* AlVO3 [R3c, no. 161], start: HSE06: spin-polarised G₀W₀@HSE06 onset of empty d states above EC in HSE06-based G0W0 0.00 eV
* FeCo7 [Fm-3m, no. 225]: r2SCAN maximum magnetic moment on an individual atom 2.93 Bohr magnetons, μ_0M_s 2.06 T, abs(P(EF)) 59 %, energy of the lowest non-ferromagnetic order relative to the ferromagnetic state 161 meV per magnetic atom
* Rb3ErF6 [Fm-3m, no. 225]: HSE06 (remark: 4f levels left out) calculated minimum direct band gap 7.94 eV
* LaTi2Rh2 [I4/mmm], (103) surface: r2SCAN workfunction 3.31 eV
* AuScO2 [P6_3/mmc, no. 194]: r2SCAN volume 13.8 Å³/atom
* Pt3Te2 [R32, no. 155]: r²SCAN+rVV10 magnetic moment 0.00 Bohr magnetons per atom
* ordered Cd0.2Zn0.8S (010) surface [Imm2, no. 44]: r2SCAN specific surface energy 0.53 J/m²
* LiPtAl2 [Fm-3m, no. 225]: PBEsol bulk modulus 134 GPa
* Ti2CrRh (212) surface [P4/mmm, no. 123]: r2SCAN specific surface energy 2.53 J/m²
* LiNiPO4 [Cmcm]: r²SCAN+U maximum magnetic moment on an individual atom 1.73 Bohr magnetons, μ_0M_s 0.00 T, energy of the lowest non-ferromagnetic order relative to the ferromagnetic state -7 meV per magnetic atom [experiment: LiNiPO4 (olivine, Pnma): ordered moment 2.2 μB (for Ni)]
* Sc4Ni3Si [Amm2, no. 38]: r2SCAN crystallographic density Dx 4.72 g/cm^3, cohesion energy 4.88 eV atom⁻¹, DOS at the Fermi level 0.768 per eV per atom
* Mg2NbN3 [C2/c]: HSE06 calculated minimum direct band gap 2.52 eV, calculated band gap including spin-orbit coupling 1.93 eV
* KSr(CO3)F [P-6m2, no. 187]: r2SCAN bulk modulus 50 GPa
* TlO(OH) [Pmn2_1, no. 31], (110) surface: r2SCAN specific surface energy 0.71 J/m²
* Li3AgCl4 [Pmn21]: HSE06 calculated electronic band gap 5.20 eV
* ordered Sn0.25Ge0.75Te [R3m, no. 160]: r²SCAN+rVV10 volume 28.8 Å³/atom